1. monoclinic In2AgS3I in Cm, monoclinic: DD-r²SCANH with spin-orbit coupling computed band gap 2.14 eV
2. CaCu2Sn2 in I4/mmm: r2SCAN computed band gap 0.00 eV
3. rhombohedral Ba2SbI in R-3m, rhombohedral: HSE06 computed band gap 1.53 eV
4. chalcopyrite GaAgS2: HSE06 computed band gap 2.25 eV [experimental value: band gap 2.7 eV (77 K, photoluminescence excitation)]
5. orthorhombic Ag2GeS3 in Cmc21, orthorhombic: DD-r²SCANH with spin-orbit coupling computed band gap 1.80 eV [experimental value: band gap 1.98 eV (optical absorption edge)]
6. orthorhombic Zn2PN3 in Cmc21, orthorhombic: DD-r²SCANH with spin-orbit coupling computed band gap 4.76 eV [experimental value: band gap 3.8 eV (powder, 295 K, diffuse reflectance)]
7. cubic TiRb2Br6 in Fm-3m, cubic, start: r²SCAN: GW (G₀W₀@r²SCAN) computed band gap 3.47 eV
8. rhombohedral InLuSe2 in R-3m, rhombohedral: DD-r²SCANH with spin-orbit coupling computed band gap 1.12 eV
9. orthorhombic NbMg2N3 in Cmc21, orthorhombic: DD-r²SCANH with spin-orbit coupling computed band gap 4.36 eV
10. chalcopyrite CuGaSe2 in I-42d: HSE06 computed band gap 1.35 eV [experimental value: band gap 1.67 eV (chalcopyrite, direct)]
11. Ca2BiCl in R-3m: HSE06 computed band gap 0.97 eV
12. rhombohedral Sr2PBr in R-3m, rhombohedral: HSE06 computed band gap 2.22 eV